DFT results

Compound & Space group & System & measured & Functional & Atomic volume [Å3/atom] \\
\hline
tetragonal Y3Sc2InN6 & P4/mmm, #123 & - & - & r2SCAN+SOC & 13 \\
cubic TiMo2Pt & F-43m, #216 & - & - & PBEsol & 15 \\
orthorhombic Ga2AlN3 & Imm2, #44 & - & - & PBEsol & 11 \\
Sr4N2HCl & R-3m & - & - & PBEsol & 21 \\
InSnTe & R-3m & - & - & vdW-DF2 & 41 \\
tetragonal SrCaNb2N2O4 & I4mm, #107 & - & - & MS1 & 14 \\
tetragonal NbVAl2 & I4/mmm, #139 & - & - & PET-MAD-S 1.6 (machine-learned potential) & 15 \\
tetragonal Mg8Cu2AlZn & P422, #89 & -1% uniaxial strain along [001] & - & r²SCAN & 19 \\
tetragonal Li3BiS4 & I-42m, #121 & - & - & r2SCAN+SOC & 22 \\
orthorhombic MgGa & Cmmm, #65 & - & MgGa (I41/a): volume = 19.16 Å³/atom (diffraction) & PET-MAD-S 1.6 (machine-learned potential) & 19 \\
cubic Sc4Sb3Se & Pm-3m, #221 & - & - & LDA & 23 \\
hexagonal BaO (baria) & P63/mmc, #194 & - & - & HSE06 & 25 \\
cubic trisodium antimonide & - & +0.5% uniaxial strain along [001] & unstrained Na3Sb (P63/mmc): volume = 29.48 Å³/atom (diffraction) & vdW-DF3-opt1 & 26 \\
hexagonal Ti4GaN2S & P-6m2, #187 & - & - & r²SCAN & 13 \\
orthorhombic TiRh & Cmcm, #63 & - & TiRh (P4/mmm): volume = 14.95 Å³/atom (diffraction) & MACE-MPA-0 (machine-learned potential) & 15 \\
Ta3B4 & Immm & - & volume = 10.30 Å³/atom (diffraction) & PET-OMAD-S (machine-learned potential) & 10 \\
rhombohedral MgGa2HfO6 & R3, #146 & - & - & r2SCAN+D3(BJ) & 10 \\
trigonal TlSnGaF6 & P3, #143 & - & - & r2SCAN+rVV10 & 15 \\
Li2CdSiSe3Te & Cm & - & - & HSE06 & 25 \\
cubic Ba2AuSb & Fm-3m, #225 & - & - & PET-OMat-S (machine-learned potential) & 36 \\
tetragonal TiSiO4 (titanium orthosilicate) & I-4, #82 & +3% biaxial strain in the (001) plane & - & r²SCAN & 21 \\
monoclinic ZrSiP2 & Pm, #6 & - & - & BEEF-vdW & 17 \\
tetragonal ZnInGaTe4 & I-4, #82 & - & - & PBEsol & 31 \\
hexagonal AuB3 & P-6m2, #187 & - & - & HSE06 & 9 \\